Calculated properties

- monoclinic WP₂, -1.5% (001) biaxial strain: PET-OMat-S (machine-learned potential) volume 15 Å³ per atom [measured: unstrained WP2 (C2/m): volume 14.60 Å³/atom (diffraction)]
- CuPt-ordered InAlP2 (R3m): PBEsol volume 23 Å³ per atom
- RbScOSe (Pmm2): MACE-MPA-0 (machine-learned potential) (remark: doubtful: it relaxed to a cell whose proportions differ from the given one's by over 8%) volume 27 Å³ per atom
- ilmenite-type MnSnO₃, -2.25% (0001) biaxial strain: rigid-ion Morse (force field) volume 12 Å³ per atom [measured: unstrained MnSnO3 (R-3): volume 12.02 Å³/atom (diffraction)]